Calculated properties

Formula & Space group & Functional & Volume per atom [Å3/atom] & experiment \\
\hline
Hg4FeSe5 & I-4 & DFT-r2SCAN & 28.0 & - \\
CsBaPS4 & P21/m & DFT-PBE & 32.0 & - \\
ScPdAs & P-62m & DFT-r2SCAN & 17.1 & - \\
fluorite-type PtIn2 & - & DFT-PBE & 22.6 & volume 21.37 Å³/atom (diffraction) \\
CsK2Bi & Fm-3m & r2SCAN+rVV10 & 41.0 & - \\
CaEuS2 & R-3m & r2SCAN+rVV10 & 23.9 & - \\
Li2SeBr6 & P-31m & r2SCAN+rVV10 & 26.1 & - \\
Ge2SiO6 & C2/m & r2SCAN+rVV10 & 10.2 & - \\
Ba2CoO3 & P4/nmm & DFT-r2SCAN & 17.1 & - \\
La3Al & I-4 & DFT-r2SCAN & 33.3 & - \\
RbZnScF6 & F-43m & DFT-r2SCAN & 15.0 & - \\
Ag6V2F9 & C2/c & r2SCAN+U & 14.1 & - \\